Computed values

MgZn6Se5Te2 [R3m], Sb substituting for Zn (site 2 of 6), 1 in 18; r2SCAN+rVV10; calculated widest gap in the density of states around E_F 0.625 eV; calculated highest occupied to lowest unoccupied eigenvalue gap 0.000 eV
PbCdSe2 [C2/m], In substituting for Pb (site 1 of 2), 1 in 12; TM; calculated widest gap in the density of states around E_F 0.414 eV; calculated highest occupied to lowest unoccupied eigenvalue gap 0.000 eV
Zn2Cd2Mg3O7 [Cm, monoclinic], point defect Ni_{Zn} (site 1 of 2), 1 out of 6; DD-RSH-CAM (remark: doubtful); calculated widest gap in the density of states around E_F 3.739 eV
Al5As2Sb3 [Cm, monoclinic], point defect P_{As} (site 1 of 2), 1 out of 6; DD-PBE0; calculated widest gap in the density of states around E_F 1.496 eV; calculated highest occupied to lowest unoccupied eigenvalue gap 1.496 eV
orthorhombic LaGaO3 [Pnma], In substituting for Ga, 1 in 8; DFT (r2SCAN); calculated widest gap in the density of states around E_F 4.258 eV; calculated highest occupied to lowest unoccupied eigenvalue gap 4.258 eV; vs observed: undoped LaGaO3 (Pnma): band gap 4.4 eV
Li2CdGeS4 [Pmn21]; r2SCAN+D3(BJ)-ATM; calculated widest gap in the density of states around E_F 2.882 eV; calculated highest occupied to lowest unoccupied eigenvalue gap 2.882 eV; vs observed: band gap 3.1 eV (powder, diffuse reflectance)
CaBa3Te4 [P2/c, monoclinic], point defect Ar_{i}^{0}, 32-atom host supercell; DD-r2SCANH; calculated widest gap in the density of states around E_F 2.642 eV; calculated highest occupied to lowest unoccupied eigenvalue gap 2.642 eV
InSc3Y2N6 [Pm, monoclinic]; hybrid DFT (HSE06); calculated widest gap in the density of states around E_F 1.473 eV; calculated highest occupied to lowest unoccupied eigenvalue gap 1.473 eV
Hf3Sr2O8 [C2/m, monoclinic], point defect Se_{O} (site 2 of 3), 1 out of 16; DD-RSH-CAM; calculated widest gap in the density of states around E_F 6.046 eV; calculated highest occupied to lowest unoccupied eigenvalue gap 6.046 eV
zinc-blende CdSe [F-43m, cubic], point defect Hg_{Cd}, 1 out of 16; DFT-PBEsol; calculated widest gap in the density of states around E_F 0.376 eV; calculated highest occupied to lowest unoccupied eigenvalue gap 0.376 eV; vs observed: undoped CdSe (sphalerite, F-43m): band gap 1.7 eV (300 K, direct)
GaZn2NO2 [Cmc2_1, orthorhombic]; DFT-PBEsol; calculated widest gap in the density of states around E_F 1.086 eV; calculated highest occupied to lowest unoccupied eigenvalue gap 1.086 eV
CrInCs2Br6 [Fm-3m, cubic], point defect V_{Br}^{0}, 30-atom host supercell; DFT (r2SCAN) (remark: not the ground state); calculated widest gap in the density of states around E_F 0.484 eV; calculated highest occupied to lowest unoccupied eigenvalue gap 0.484 eV
Zn2Cd3S2Te3 [Imm2, orthorhombic], point defect V_{Cd}^{0} (site 1 of 3), 30-atom host supercell; GW (G0W0 from r2SCAN); calculated widest gap in the density of states around E_F 1.440 eV; calculated highest occupied to lowest unoccupied eigenvalue gap 1.440 eV
ZnCu2Br4 [P-42m, tetragonal], point defect Cd_{Cu}, 1 out of 8; hybrid DFT (HSE06); calculated widest gap in the density of states around E_F 1.637 eV; calculated highest occupied to lowest unoccupied eigenvalue gap 0.454 eV; total magnetization of the cell 0.999 μB; maximum local spin moment 0.319 μB
Zn2SiO4 phase II; hybrid DFT (HSE06); calculated widest gap in the density of states around E_F 4.726 eV; calculated highest occupied to lowest unoccupied eigenvalue gap 4.726 eV; vs observed: Zn2SiO4 (willemite, R-3): band gap 5.4 eV
V2MgO6 [C2/m, monoclinic], point defect As_{O} (2-fold site), 1 out of 36; HISS (remark: doubtful: this method may have relaxed the cell to another structure than the given one); calculated widest gap in the density of states around E_F 1.857 eV; calculated highest occupied to lowest unoccupied eigenvalue gap 1.857 eV
Ba3SiO5 [I4/mcm, tetragonal], point defect Na_{Si}, 1 out of 4; B3PW91 (remark: doubtful: the moment doesn't fit the electron count, so bands are partly filled on this k-mesh); calculated widest gap in the density of states around E_F 3.394 eV; calculated highest occupied to lowest unoccupied eigenvalue gap 0.000 eV; total magnetization of the cell 2.5 μB; maximum local spin moment 0.468 μB
YScAlN3 [P3m1], Zn substituting for Al (site 1 of 2), 1 in 8; hybrid DFT (HSE06) (remark: doubtful: the k-mesh, or the interpolation on it, may be too coarse); calculated widest gap in the density of states around E_F 0.861 eV; total magnetization of the cell 0.500 μB; maximum local spin moment 0.040 μB
Cd6MgSe3Te4 [R3m, rhombohedral], point defect V_{Te}^{0} (site 2 of 4), 42-atom host supercell; DFT-PBEsol; calculated widest gap in the density of states around E_F 0.565 eV; calculated highest occupied to lowest unoccupied eigenvalue gap 0.565 eV
Mg5Zn3O8 [Pm], neutral O vacancy (site 4 of 8), 32-atom cell; sX-LDA; calculated widest gap in the density of states around E_F 2.277 eV; calculated highest occupied to lowest unoccupied eigenvalue gap 2.277 eV
orthorhombic BaSiO3; hybrid DFT (HSE06); calculated widest gap in the density of states around E_F 6.347 eV; calculated highest occupied to lowest unoccupied eigenvalue gap 6.347 eV
BeH2 [I-42d, tetragonal]; r2SCAN+D3(BJ); calculated widest gap in the density of states around E_F 4.959 eV; calculated highest occupied to lowest unoccupied eigenvalue gap 4.959 eV
Pt2SnHfS8 [Cm, monoclinic], point defect In_{Sn}, 1 out of 4; r2SCAN+D3(BJ); calculated widest gap in the density of states around E_F 0.942 eV; calculated highest occupied to lowest unoccupied eigenvalue gap 0.000 eV
Ga3Al5As7Sb [Cm], Si substituting for Ga (site 2 of 3), 1 in 6; AK13; calculated widest gap in the density of states around E_F 1.523 eV; calculated highest occupied to lowest unoccupied eigenvalue gap 0.000 eV
Rb2Cu2STe [Amm2], neutral Rb vacancy (next to 4 Cu, 4 S and 1 Te), 36-atom cell; hybrid DFT (HSE06); calculated widest gap in the density of states around E_F 2.268 eV; calculated highest occupied to lowest unoccupied eigenvalue gap 0.000 eV; total magnetization of the cell 1 μB; maximum local spin moment 0.077 μB
MgAl2O4 [Cmcm], Fe substituting for Mg, 1 in 6; PBEsol+U (remark: doubtful); calculated widest gap in the density of states around E_F 3.322 eV
ScO [R-3m, rhombohedral], point defect Ta_{Sc} (6-fold site), dopant: Ta, 7.14%; r2SCAN0+SOC (remark: doubtful: the cell isn't fully relaxed); calculated widest gap in the density of states around E_F 0.792 eV; calculated highest occupied to lowest unoccupied eigenvalue gap 0.792 eV
MnGdGe2O7 [Cmme, orthorhombic], point defect S_{O} (next to 2 Ge), 1 out of 28; hybrid DFT (HSE06); calculated widest gap in the density of states around E_F 2.507 eV; calculated highest occupied to lowest unoccupied eigenvalue gap 2.507 eV; total magnetization of the cell 44 μB; maximum local spin moment 6.937 μB
Zn5Cd3Se8 [Pmm2, orthorhombic], point defect V_{Cd}^{0} (site 3 of 3), 32-atom host supercell; hybrid DFT (HSE06); calculated widest gap in the density of states around E_F 1.817 eV; calculated highest occupied to lowest unoccupied eigenvalue gap 0.000 eV
Mg2TaN3 [C2/m], Mo substituting for Ta, 1 in 6; DFT (r2SCAN) (remark: doubtful); calculated widest gap in the density of states around E_F 1.004 eV
SiO2 [Ibam, orthorhombic], point defect Ir_{Si} (site 1 of 2), dopant: Ir, 8.33%; hybrid DFT (HSE06); calculated widest gap in the density of states around E_F 2.514 eV; calculated highest occupied to lowest unoccupied eigenvalue gap 2.514 eV; total magnetization of the cell 1 μB; maximum local spin moment 0.479 μB; vs observed: undoped SiO2 (phase not stated): band gap 9.0 eV (indirect)
PbB4O7 [Pmn2_1, orthorhombic], point defect In_{Pb}, 1 out of 4; r2SCAN50 (remark: doubtful); calculated widest gap in the density of states around E_F 4.561 eV